Calculated properties

When SrCd2S3 [Cmmm] is calculated with PBEsol, the volume is 25.1 Å3/atom.

We ran PBE on YAlO3 [R32] and found that its conduction-band effective mass is 0.47 m_e.

We ran PBE0 on Rb2CdF2Cl2 [P4/mmm] and found that its theoretical band gap is 5.53 eV.

When LaScO3 [P3m1] is calculated with LAK, the theoretical minimum direct band gap is 4.375 eV. In experiments on LaScO3 (Pnma), the band gap is 6.0 eV (onset of optical conductivity).

When TiVGe2Si2 [C2] is calculated with PBEsol, the density is 5.949 g/cc, the mean nearest-neighbour (NN) spacing is 2.529 Å, the lattice constant a is 4.768 Å, the lattice constant b is 8.244 Å, the lattice parameter c is 4.882 Å and the cell angle beta (conventional cell) is 119.1 deg.

We ran SevenNet-l3i5+D3(BJ) (machine-learned potential) on rocksalt ZnO and found that its elastic Debye temperature θD is 484.7 K. Experiment gives ZnO (wurtzite, P63mc) a Debye temperature of 416 K (calorimetric, low-temperature limit).

When CuAu-ordered Ga0.5Al0.5As is calculated with PBE, the theoretical minimum direct band gap is 0.852 eV.

We ran PBE on FePt2Co [Pmmm] and found that its N(E) within ~0.2 eV of EF is 0.965 states/eV per atom, its average Fermi velocity is 3.153 10⁵ m/s, its spin polarization around the Fermi energy is -59.88 % and its maximum site-projected spin moment is 3.000 μ_B.

When IrCu [P-6m2] is calculated with PBE, the density is 15.71 g/cc, the mean nearest-neighbour (NN) spacing is 2.667 Å, the lattice constant a is 2.681 Å, the lattice parameter c is 4.344 Å and the average nearest-neighbor distance at the 12-coordinate Ir site is 2.674 Å.

We ran PET-OMAD-S (machine-learned potential) on SnMgO2 [P21/m] (-1% biaxial strain in the (001) plane) and found that its elastic strain energy is 0.347 meV per atom and its average in-plane stress (tensile positive) is -0.343 GPa.

When NiPtAu2 [P-6m2] is calculated with PBE, the N(E) within ~0.2 eV of EF is 1.046 states/eV per atom, the average Fermi velocity is 3.328 10⁵ m/s, the spin polarization around the Fermi energy is -53.06 % and the maximum site-projected spin moment is 0.405 μ_B.

We ran r2SCAN on Sc3CoC4 [Immm] (ε = -3% along [100], all other strain components zero) and found that its theoretical band gap is 0.00 eV. Experiment gives unstrained Sc3CoC4 (Immm) a band gap of 0 eV (a metal, no gap).

When Mg3CdZn4Te8 [Pm] is calculated with PBE, the mh* (harmonic average over directions) is 0.292 m_e.

When WGeSi [Cm] (ε_[010] = -4.5%, uniaxial) is calculated with r2SCAN, the maximum distance from Si to its first-shell neighbors is 2.754 Å and the average lateral strain is 1.032 %.

When Ge3Sb5 [P4mm] is calculated with PBEsol (remark: doubtful), the N(E) within ~0.2 eV of EF is 0.310 states/eV per atom.

When CaAl2Ge2 [P-3m1] (on the lattice of CaAl2Si2) is calculated with optB88-vdW, the theoretical band gap is 0.00 eV.

When CdZn2S3 [P3m1] (+1.2% biaxial strain in the (0001) plane) is calculated with PBE, the minimum optical phonon frequency ω_min at the Γ point (imaginary modes negative) is 46.73 cm-1, the average ε∞ is 6.104 and the directionally averaged long-wavelength refractive index is 2.470.

We ran PBE on ordered PbZr0.5Ti0.5O3 [I4mm] (-2.4% (001) biaxial strain) and found that its volume is 14.3 Å3/atom.

When PbPdS2 [Imma] is calculated with PW91, the minimum optical phonon frequency ω_min at the Γ point (imaginary modes negative) is 23.98 cm-1.

When Mg2CaHgSe4 [R3m] is calculated with r2SCAN (remark: doubtful: it includes the strain energy of another functional's geometry), the formation energy is -1.28 eV per atom.

We ran PBE on a 2D sheet of NbWSe4 and found that its formation energy is -0.69 eV per atom.

We ran PBEsol on KTaS3 [R3m] and found that its theoretical band gap is 0.15 eV.

We ran vdW-DF-cx on ordered MgBr1.5I0.5 [P3m1] (under 2 GPa pressure) and found that its volume is 26.8 Å3/atom.

When 4H-Au [P63/mmc] (ε_[0001] = -0.75%, uniaxial) is calculated with TPSS, the average Fermi velocity is 13.12 10⁵ m/s.